Computed values

| compound | space group | method | atomic volume [Å^3/atom] | observed |
|---|---|---|---|---|
| Rb2Bi(ClO4)5 | P-1 | DFT-r2SCAN | 16 | volume 15.50 Å³/atom (diffraction) |
| Ta4Nb3W2 | C2/m | DFT-r2SCAN | 17 | - |
| Y6Pt2Zn | Immm | DFT-r2SCAN | 26 | - |
| SrPd6Sn4 | P-6m2 | DFT-r2SCAN | 20 | - |
| KNpMoO6 | P-31c | DFT-r2SCAN | 17 | - |
| Zr6CrTe2 | P-62m | DFT-r2SCAN | 22 | - |
| Rb2PtF8 | C2/m | DFT-r2SCAN | 20 | - |
| NaAgCu2F8 | I-4 | DFT-r2SCAN | 12 | - |
| Ag3Zn4 | I4/mmm | DFT-r2SCAN | 15 | - |
| Ta3V2Mo | Cmmm | DFT-r2SCAN | 16 | - |
| Ca2Co17 | R-3m | DFT-r2SCAN | 13 | - |
| Sr2PtH6 | Cmce | DFT-r2SCAN | 12 | - |